| Crystal | Symmetry | System | Method | Remark | Result | expt. |
|---|---|---|---|---|---|---|
| FeSc2Mg | P4/mmm | ε_biax = -1% in the (001) plane | r²SCAN | - | strain normal to the (001) plane 1.012 % | - |
| Hf2Sn2S7Se | P3m1 | - | rVV10 | - | lowest optical phonon at the zone centre (negative if imaginary) 16.53 cm⁻¹ | - |
| Mg6Te5Se | C2/m | uniaxial ε_[010] = -3.6%, ε_⊥ = 0 | WC | - | hole mass (harmonic mean over directions) 0.304 m_e; energy relative to the unstrained cell 10.51 meV/atom; uniaxial stress, positive in tension -3.869 GPa | - |
| BiIn2Cu | R3m | at 1.5 GPa | OFR2 | - | density of states within about 0.2 eV of the Fermi level 0.438 states/eV per atom; mean Fermi velocity 8.973 10⁵ m/s | - |
| MoLi2Se4 | Fd-3m | - | PBEsol | - | mean electron effective mass 0.33 electron masses | - |
| L12 Ni3Sn | Pm-3m | - | PBEsol | - | density of states within about 0.2 eV of the Fermi level 0.698 states/eV per atom; mean Fermi velocity 1.482 10⁵ m/s; shear modulus (Hill average) 88.62 GPa; Young's modulus (Hill average) 230.0 GPa; elastic constant C11 275.2 GPa; elastic constant C12 146.4 GPa | - |
| Hg2MgS3 | Cm | ordered Cm structure | r²SCAN0 | doubtful: it includes the strain energy of another functional's geometry | energy relative to the Cc order 2.558 meV/atom | - |
| β-tetrathiafulvalene (C6H4S4) | - | at 2 GPa | r²SCAN+D3(BJ) | - | lowest optical phonon at the zone centre (negative if imaginary) 33.52 cm⁻¹ | - |
| Mg3CdSe4 | Pmm2 | - | HSE03 | - | calculated band gap 2.70 eV | - |
| Pd3Si4 | C2/m | +2% biaxial strain in the (001) plane, other dimensions held | r²SCAN | - | density of states within about 0.2 eV of the Fermi level 0.337 states/eV per atom; mean in-plane stress, positive in tension 5.544 GPa | - |
| iron diboride (FeB2) | P6/mmm | constrained to the AlB2 lattice | vdW-DF2 | - | bulk modulus 118 GPa | - |
| Ni6Pd | R-3m | - | r²SCAN-L | - | net magnetic moment 0.62 μB per atom | - |
| In4Sb3Se | Cmmm | - | SCAN | doubtful: it includes the strain energy of another functional's geometry | formation energy -0.15 eV per atom | - |
| lanthanum yttriate (LaYO3) | R-3 | ε_biax = -1.5% in the (11-20) plane | PBEsol | doubtful | hole mass (harmonic mean over directions) 1.402 m_e | - |
| ZnSnPb2S4 | Pm | - | HSE06 | - | calculated band gap 1.92 eV | - |
| PbRb2Br4 | C2/m | - | r²SCAN | - | volume 37.5 Å³ per atom | - |
| AlAg7 | Fm-3m | - | r²SCAN | - | density 9.561 g/cm³; mean distance to the nearest neighbour 2.885 Å; lattice constant a 8.160 Å; mean distance from the Ag site to its 12 nearest neighbours 2.885 Å | - |
| Mo4Ti | C2/m | ε_biax = +1% in the (010) plane | EAM (force field) | - | energy relative to the unstrained cell 3.709 meV/atom; mean in-plane stress, positive in tension 3.646 GPa | - |
| Ru3Ir3Ti2 | P-3m1 | - | MACE-MPA-0 (machine-learned potential) | - | lowest optical phonon at the zone centre (negative if imaginary) 75.74 cm⁻¹ | - |
| TlRh2Nb2Sb | I-42d | - | rev-vdW-DF2 | - | calculated band gap 0.32 eV | - |
| Hf8NiAu3 | P4/mmm | - | PET-OMat-S (machine-learned potential) | - | lowest optical phonon at the zone centre (negative if imaginary) 29.43 cm⁻¹ | - |
| alpha-Ti3C2Si | - | at 3 GPa | r²SCAN+rVV10 | - | density of states within about 0.4 eV of the Fermi level 0.295 states/eV per atom | - |
| TiMnSb2 | P-3m1 | constrained to the MnHfSb2 lattice | SCAN | - | net magnetic moment 1.19 μB per atom | - |
| Ti3HfO8 | Immm | uniaxial strain ε = +0.8% along [100] | GFN1-xTB (tight binding) | - | calculated smallest direct gap 1.490 eV | - |
| NiPb2F6 | P-3m1 | constrained to the Ba2NiF6 lattice | PBEsol | - | net magnetic moment 0.22 μB per atom | - |
| CuPtW6 | P4/mmm | - | EAM (force field) | - | elastic constant C44 77.62 GPa; Poisson's ratio (Hill average) 0.398; longitudinal speed of sound in a polycrystal 3.367 km/s; transverse speed of sound in a polycrystal 1.387 km/s; elastic Debye temperature 182.9 K | - |
| Zn3Mg3S2Se4 | Cm | - | MACE-MPA-0 (machine-learned potential) | - | formation energy -1.03 eV per atom | - |
| GePb3 | Pmmn | - | LDA | doubtful: it includes the strain energy of another functional's geometry | formation energy 0.29 eV per atom | - |
| Nb7Ta2 | C2/m | - | HSE06 | - | lowest optical phonon at the zone centre (negative if imaginary) 69.85 cm⁻¹ | - |
| matlockite-type BaFBr | P4/nmm | - | HSEsol | - | calculated smallest direct gap 5.910 eV | optical gap 7.6 eV (excitation spectrum threshold) |
| Si5Sn | Cmmm | - | OFR2 | - | density of states within about 0.2 eV of the Fermi level 0.472 states/eV per atom | - |
| SnPtS4 | P-3m1 | - | HSE06+D3 | - | calculated smallest direct gap 2.056 eV | - |